Calculated properties

* La₂PdCu₃Al₄ (space group C222, orthorhombic), Ag_{Cu} (4-fold site), 1 in 9: PBEsol length of lattice vector a 6.064 angstrom, lattice parameter b 6.051 angstrom, c 10.15 angstrom, mean distance between the dopant and its 4 nearest neighbours 2.608 angstrom, change in average atomic volume 0.924 %
* Si4GeSn3 (space group P3m1): r²SCAN length of lattice vector a 4.166 angstrom, c 13.67 angstrom
* BaPdCuGa₂ (space group P4/nmm, tetragonal): r²SCAN length of lattice vector a 4.368 angstrom, c 11.12 angstrom, theoretical density 6.995 g cm⁻³, average nearest-neighbor distance 2.701 angstrom, shortest interatomic contact 2.515 angstrom
* TiSi₃C₄ (space group P3m1, trigonal), vanadium at the Ti position (site 1 of 2), 25% V: r²SCAN length of lattice vector a 3.120 angstrom, c 20.69 angstrom, mean distance between the dopant and its 4 nearest neighbours 1.943 angstrom, change in average atomic volume -0.803 %
* RhPdIn₂ (space group P4/mmm, tetragonal): r²SCAN length of lattice vector a 3.139 angstrom, c 6.885 angstrom
* SrSiO₃ (space group Pm-3m, cubic), Nb_{Sr}, 1 in 7: r²SCAN length of lattice vector a 3.654 angstrom, mean distance between the dopant and its 12 nearest neighbours 2.571 angstrom, change in average atomic volume -0.345 %
* Mg₅MnS₆ (space group C2/m, monoclinic), Bi_{Mn}, 1 in 4: r²SCAN length of lattice vector a 6.396 angstrom, lattice parameter b 11.20 angstrom, c 6.408 angstrom, mean distance between the dopant and its 6 nearest neighbours 2.807 angstrom, change in average atomic volume 2.471 %
* Pd₉Au₂Zn (space group P4/mmm, tetragonal): r²SCAN length of lattice vector a 3.958 angstrom, c 11.63 angstrom
* IrGeSe, (001) film, about 14 Å thick (on the ordered crystal's own axes): PBEsol length of lattice vector a 6.100 angstrom, lattice parameter b 6.127 angstrom, average nearest-neighbor distance 2.408 angstrom, thickness d from the bottommost to the topmost atom 12.77 angstrom
* Bi3Se4 (space group R-3m), Sn substituting for Bi (site 2 of 2), 1 in 12: r2SCAN+D3(BJ) length of lattice vector a 4.269 angstrom, c 38.75 angstrom, mean distance between the dopant and its 6 nearest neighbours 3.036 angstrom, change in average atomic volume -0.067 %
* AuAg₄, (110) thin film, about 9 Å thick ({210} on the underlying cubic axes): PBEsol length of lattice vector a 4.073 angstrom, lattice parameter b 9.053 angstrom, average nearest-neighbor distance 2.787 angstrom, thickness d from the bottommost to the topmost atom 7.873 angstrom
* BaIr (space group P6₃/mmc, hexagonal): r²SCAN length of lattice vector a 5.370 angstrom, c 4.845 angstrom
* TaIr (space group Pmma), Mo substituting for Ta (site 2 of 2), 1 in 12: r²SCAN length of lattice vector a 13.75 angstrom, lattice parameter b 2.849 angstrom, c 4.828 angstrom, mean distance between the dopant and its 12 nearest neighbours 2.800 angstrom, change in average atomic volume -0.620 %
* Sc₃PtC (space group Imma, orthorhombic): r²SCAN length of lattice vector a 6.315 angstrom, lattice parameter b 8.791 angstrom, c 6.270 angstrom
* UTi2O6 (space group C2/m), Sc substituting for Ti, 1 in 8: PBEsol length of lattice vector a 9.969 angstrom, lattice parameter b 3.737 angstrom, c 6.804 angstrom, mean distance between the dopant and its 6 nearest neighbours 2.070 angstrom, change in average atomic volume 0.701 %
* LaCo (space group P63/mmc): PBEsol length of lattice vector a 4.667 angstrom, c 4.569 angstrom
* Sc₂Ge₃S₃Te₃ (space group R3m, rhombohedral), P_{S} (site 3 of 3), 11.1% P: r2SCAN+rVV10 length of lattice vector a 3.876 angstrom, c 63.03 angstrom, mean distance between the dopant and its 3 nearest neighbours 2.500 angstrom, change in average atomic volume -0.657 %
* Mn2FeCo5B4 (space group Cm): PBEsol length of lattice vector a 7.057 angstrom, lattice parameter b 4.143 angstrom, c 7.009 angstrom
* MnFe₂Pt₂Ni (space group P2/m, monoclinic): r²SCAN length of lattice vector a 2.801 angstrom, lattice parameter b 2.802 angstrom, c 10.20 angstrom
* Mg3Nb2O8 (space group C2/m): PBEsol length of lattice vector a 10.44 angstrom, lattice parameter b 6.086 angstrom, c 5.185 angstrom
* Mg₂La₃Ag (space group P4/mmm, tetragonal): r²SCAN length of lattice vector a 3.940 angstrom, c 11.65 angstrom
* Sc4IrBi2 (space group I4/mcm): r²SCAN length of lattice vector a 11.09 angstrom, c 5.577 angstrom, theoretical density 7.653 g cm⁻³, average nearest-neighbor distance 2.827 angstrom, shortest interatomic contact 2.740 angstrom
* Sc₃SiC (space group Pm-3m, cubic), As_{Si}, 1 in 7: r²SCAN length of lattice vector a 4.418 angstrom, mean distance between the dopant and its 12 nearest neighbours 3.151 angstrom, change in average atomic volume -0.005 %
* YCu₂Sb₂S₂O₄ (space group I4/mmm, tetragonal): r2SCAN+D3(BJ) length of lattice vector a 3.741 angstrom, c 23.38 angstrom
* Cu2CdSiS4 (space group Pmn21): r²SCAN length of lattice vector a 7.610 angstrom, lattice parameter b 6.440 angstrom, c 6.239 angstrom; vs expt.: a = 7.6, b = 6.48, c = 6.25 Å (diffraction, on the paper's own axes)
* orthorhombic SrCuO₂, Ge_{Cu}, 1 in 8: PBEsol length of lattice vector a 3.546 angstrom, lattice parameter b 15.94 angstrom, c 4.009 angstrom, mean distance between the dopant and its 4 nearest neighbours 1.858 angstrom, change in average atomic volume 1.033 %
* GeSi6 (space group I41/amd), Ga substituting for Si (site 1 of 3), 4.17% Ga: r²SCAN length of lattice vector a 3.867 angstrom, c 38.55 angstrom, mean distance between the dopant and its 4 nearest neighbours 2.398 angstrom, change in average atomic volume 0.511 %
* GaAlP₂ (space group Pmm2, orthorhombic): r²SCAN length of lattice vector a 3.865 angstrom, lattice parameter b 11.60 angstrom, c 5.463 angstrom
* Ag5Pb2O6 (space group P-31m), As substituting for Pb, 16.7% As: r²SCAN length of lattice vector a 5.897 angstrom, c 6.431 angstrom, mean distance between the dopant and its 6 nearest neighbours 1.884 angstrom, change in average atomic volume -2.592 %
* BiSbTe (space group Pnma, orthorhombic), Si_{Sb}, 1 in 8: r²SCAN length of lattice vector a 8.543 angstrom, lattice parameter b 4.251 angstrom, c 11.18 angstrom, mean distance between the dopant and its 3 nearest neighbours 2.682 angstrom, change in average atomic volume -2.459 %
* RhCoCu₂Al₆ (space group P3m1, trigonal): PBEsol length of lattice vector a 4.062 angstrom, c 10.07 angstrom
* orthorhombic LaTaO₄, Pd_{Ta}, 12.5% Pd: HSE06 length of lattice vector a 3.898 angstrom, lattice parameter b 14.97 angstrom, c 5.585 angstrom, mean distance between the dopant and its 6 nearest neighbours 1.974 angstrom, change in average atomic volume -0.828 %